Simulation summary

Crystal; Symmetry; Method; Remark; net magnetization [Bohr magnetons per atom]; observed
NiPtO2; R-3m; r²SCAN; -; 0.26; -
CuUF6; R-3, #148; r2SCAN+rVV10; -; 0.12; -
Ta7Ni6; R-3m; r²SCAN; -; 0.00; -
Ta8Os; I4/mmm, #139; r²SCAN; -; 0.00; -
Ga3Al8BP12; P1; B3LYP; -; 0.00; -
VMnCoGa; P-43m; r²SCAN; -; 0.01; VMnCoGa (alloy, Fm-3m): saturation moment per atom 0.0925 μB (5 K, magnetization)
Hg3Cd8ReTe12; P1, #1; r2SCAN+rVV10; -; 0.12; -
LiRhBi; P4/nmm, #129; r²SCAN; -; 0.00; -
Sc2AsS; R-3m, #166; LDA; -; 0.00; -
SrGaAlS4; Fddd, #70; r²SCAN; -; 0.00; -
Bi5Ir2O12; C2/m; r2SCAN+rVV10; -; 0.00; -
RbCaSb; P4/nmm, #129; r²SCAN; -; 0.00; -
Mo6Co7; R-3m; GGA-PBEsol; -; 0.13; -
TiCoP; Pnma, #62; r²SCAN; -; 0.00; -
SnGeO4; P2_1/c, #14; r2SCANh; -; 0.00; -
SnGe7; P-43m; r²SCAN; -; 0.00; -
ScAl(BO3)2; R-3, #148; r²SCAN; -; 0.00; -
BaZnP2O7; P-1, #2; r2SCAN+rVV10; -; 0.00; -
AgF2; Pbcn, #60; r2SCAN+rVV10; -; 0.00; -
Sc5Si3; P6_3/mcm, #193; GGA-PBEsol; -; 0.00; -
BaAg4As2; R-3m, #166; r²SCAN; -; 0.00; -
Sr24Ti7O36(CO4); I-4m2, #119; r2SCANh; -; 0.00; -
Tb4CuS3; Cmmm, #65; r²SCAN; 4f moments left out; 0.00; -
Sc2TeO6; P321, #150; HSE06+D3; -; 0.00; -
LaAuPb; P63/mmc; r²SCAN; -; 0.00; -
Li2GeS3; P6_1, #169; r²SCAN; -; 0.00; -
SmCuS2; P2_1/c, #14; r²SCAN; 4f moments left out; 0.00; -
TaNb5C4; C2/m, #12; r2SCAN+rVV10; -; 0.00; -
K3Mg2F7; I4/mmm, #139; r2SCAN+rVV10; -; 0.00; -
Ag8PbCd3Zn12Ga8S32; P1; HSEsol; -; 0.00; -
Na2PbIn2O6; C2/m, #12; r²SCAN; -; 0.00; -
Ca3FeRhO6; R-3c, #167; r²SCAN; -; 0.00; -